Computed values

LiAg3O2 (Amm2) was studied in PBEsol, where its average volume per atom equals 13.5 Å³ per atom. When LiAg3O2 (Ibam) is measured, the volume is 14.10 Å³/atom (diffraction). orthorhombic Sn<sub>3</sub>Ge<sub>2</sub>Si (Imm2) was studied in PBEsol, where its Debye temperature (elastic) equals 274.3 K. monoclinic K<sub>2</sub>H<sub>2</sub>S (C2/c) was studied in PBEsol, where its computed energy band gap equals 3.68 eV. Within LDA, AgCuSn (P-6m2) (on the lattice of AgCuGa) is found to have a computed energy band gap of 0.00 eV.